{"compound": "YMn2GeSi", "space_group": "I4mm", "system": "(100) surface, 5.8 Å film", "method": "DFT (PBEsol)", "work function [eV]": 4.2}
{"compound": "Cu₂NiZnTe₄", "space_group": "I-42m, no. 121", "system": "Bi_Te center, on 1 of 16 sublattice sites", "method": "MS0", "remark": "doubtful: it includes the strain energy of another functional's geometry", "substitution energy [eV]": 1.0}
{"compound": "RuB₂ (ruthenium diboride)", "system": "film, in (100) orientation,, thickness ≈ 10 Å, Co substituted for the outermost Ru", "method": "DFT (PBEsol)", "work function [eV]": 5.1}
{"compound": "CoAlSi", "space_group": "F-43m, no. 216", "system": "Cu_Co center, on 1 of 8 sublattice sites", "method": "DFT (r2SCAN)", "substitution energy [eV]": 0.2}
{"compound": "Mg₃Ag₄Al", "space_group": "R-3m, no. 166", "system": "Al_Ag⁰ center (next to 6 Ag, 1 Al and 7 Mg), supercell of 32 atoms", "method": "DFT (PBEsol)", "density of states within about 0.4 eV of the Fermi level [states/eV per atom]": 0.251}
{"compound": "LaSc₂O₄", "space_group": "Fd-3m, no. 227", "system": "V_Sc⁰ center, vs. pure elements, 56 atoms/cell", "method": "DFT (PBEsol)", "remark": "doubtful", "formation energy [eV]": 1.1}
{"compound": "SnS₂ (tin disulfide)", "space_group": "I-42d, no. 122", "method": "hybrid DFT (HSE06)", "lattice constant a [Å]": 6.029, "lattice constant c [Å]": 9.810, "density [g/cm³]": 3.405, "mean distance to the nearest neighbour [Å]": 2.401, "shortest distance between two atoms [Å]": 2.401, "lab value": "SnS2 (hexagonal, P-3m1): density 4.5 g/cm³"}
{"compound": "Ba₄Ca₃Mg", "space_group": "P4/mmm, no. 123", "system": "V_Ca⁰ center (12-fold site), supercell of 32 atoms", "method": "DFT (PBEsol)", "mean outward shift of the defect site's first shell of neighbours [Å]": -0.061, "largest shift of a host atom [Å]": 0.136}
{"compound": "Ta₂MoN₃", "space_group": "P-6m2, no. 187", "method": "DFT (PBEsol)", "density of states within about 0.4 eV of the Fermi level [states/eV per atom]": 0.339}
{"compound": "MgSc₂SnO₆", "space_group": "P-3m1, no. 164", "system": "(10-10) surface, 5.8 Å thick", "method": "DFT (r2SCAN)", "computed band gap [eV]": 2.0}
{"compound": "ordered SnS₀.₂₅Se₁.₇₅", "system": "Bi_Se center (site 7 of 7) in a sheet, on 1 of 21 sublattice sites", "method": "r2SCAN+rVV10", "remark": "doubtful", "substitution energy [eV]": 1.9}
{"compound": "BaCuSn", "space_group": "C2/m", "system": "(010) surface, 4.4 Å film", "method": "DFT (r2SCAN)", "mean distance to the nearest neighbour [Å]": 2.762, "distance between the film's outermost nuclei [Å]": 3.014}
{"compound": "CaLaCo₄", "space_group": "F-43m, no. 216", "system": "V_La⁰ center, supercell of 24 atoms", "method": "r2SCAN+rVV10", "density of states within about 0.4 eV of the Fermi level [states/eV per atom]": 0.790, "spin polarisation near the Fermi level [%]": -61.62, "net spin moment of the cell [μB]": 21.16, "largest spin moment on one atom [μB]": 1.804}
{"compound": "La₃CrAlS₇", "space_group": "P6₃, no. 173", "system": "Sᵢ⁰ center, supercell of 24 atoms", "method": "DFT (PBEsol)", "remark": "doubtful: the moment doesn't fit the electron count, so bands are partly filled on this k-mesh", "net spin moment of the cell [μB]": 6.5, "largest spin moment on one atom [μB]": 2.698}
{"compound": "Ca₅Zn₂Sb", "space_group": "Fmmm, no. 69", "system": "V_Ca⁰ center (14-fold site), supercell of 32 atoms", "method": "hybrid DFT (HSE06)", "density of states within about 0.4 eV of the Fermi level [states/eV per atom]": 0.697}
{"compound": "Y₃Cu₄Si₄", "space_group": "C2/m, no. 12", "method": "hybrid DFT (HSE06)", "density of states within about 0.4 eV of the Fermi level [states/eV per atom]": 0.178}
{"compound": "wurtzite InP", "space_group": "P63mc", "method": "hybrid DFT (HSE06)", "computed band gap [eV]": 1.5, "lab value": "InP (P63mc): band gap 1.42 eV (nanostructure, 300 K, photoluminescence)"}
{"compound": "Mg₃Zr₄", "space_group": "P6₃/m, no. 176", "system": "(0001) surface, 5.0 Å thick", "method": "DFT (PBEsol)", "density of states within about 0.2 eV of the Fermi level [states/eV per atom]": 1.162}
{"compound": "NaLuSe₂", "space_group": "R-3m, no. 166", "system": "(11-20) surface, 4.0 Å thick", "method": "DFT-LDA", "ionization potential [eV]": 5.8}
{"compound": "Ir2Ni3Cu3Al8", "space_group": "P4mm", "system": "Ag substituting for Cu (next to 8 Al, 1 Cu and 5 Ir), 1 in 6", "method": "hybrid DFT (HSE06)", "density of states within about 0.4 eV of the Fermi level [states/eV per atom]": 0.258}
{"compound": "HgZn2S3", "space_group": "P21", "system": "Li substituting for Hg, 1 in 4", "method": "DFT-LDA", "remark": "doubtful: it includes the strain energy of another functional's geometry", "substitution energy [eV]": -1.2}
{"compound": "RhCu₃Ga₃", "space_group": "P6₃/m, no. 176", "method": "PET-MAD-S 1.6 (machine-learned potential)", "lowest optical phonon at the zone centre (negative if imaginary) [cm⁻¹]": 82.48}
{"compound": "Sn₃Pt₂S₁₀", "space_group": "C2/m, no. 12", "system": "As_S center (site 1 of 5), on 1 of 30 sublattice sites", "method": "r2SCAN+D3(BJ)", "lattice constant a [Å]": 13.17, "lattice constant b [Å]": 3.623, "lattice constant c [Å]": 13.67, "mean distance from the doped site to its 3 nearest neighbours [Å]": 2.649, "change in volume per atom [%]": -0.608}
{"compound": "V₈Ir", "space_group": "I4/mmm, no. 139", "system": "(110) surface, 18.8 Å thick", "method": "hybrid DFT (HSE06)", "work function [eV]": 5.0}
{"compound": "CsCl-type ScIr", "system": "(110) surface, 13.5 Å thick", "method": "DFT (PBEsol)", "surface energy [J/m2]": 2.0}
{"compound": "CaScCu₂Ga₂", "space_group": "P-3m1, no. 164", "system": "V_Cu⁰ center, supercell of 36 atoms", "method": "DFT (PBEsol)", "density of states within about 0.4 eV of the Fermi level [states/eV per atom]": 0.532}
{"compound": "Hf₂RuAu₆", "space_group": "C2/m, no. 12", "system": "(100) surface, 12.0 Å thick", "method": "r2SCAN+SOC", "density of states within about 0.2 eV of the Fermi level [states/eV per atom]": 0.449}
{"compound": "infinite-layer CaCuO₂", "method": "PBEsol+DMFT", "largest lasting moment of a d shell in the paramagnet [μB]": 0.221, "largest instantaneous moment of a d shell [μB]": 0.788}
{"compound": "ordered ScP₀.₅Sb₀.₅", "space_group": "C2/m, no. 12", "method": "DFT (PBEsol)", "volume [Å³/atom]": 21}
{"compound": "Cs₂RbScAt₆", "space_group": "Fm-3m, no. 225", "system": "Scᵢ⁰ center, vs. pure elements, 30 atoms/cell", "method": "DFT (r2SCAN)", "formation energy [eV]": 1.7}
{"compound": "YB₆ (yttrium hexaboride)", "space_group": "Pm-3m, no. 221", "method": "TM", "density of states within about 0.4 eV of the Fermi level [states/eV per atom]": 0.121}
{"compound": "RbCdCO₃F", "space_group": "P-6c2, no. 188", "system": "Cs_Rb center, on 1 of 6 sublattice sites", "method": "DFT (PBEsol)", "substitution energy [eV]": 0.1}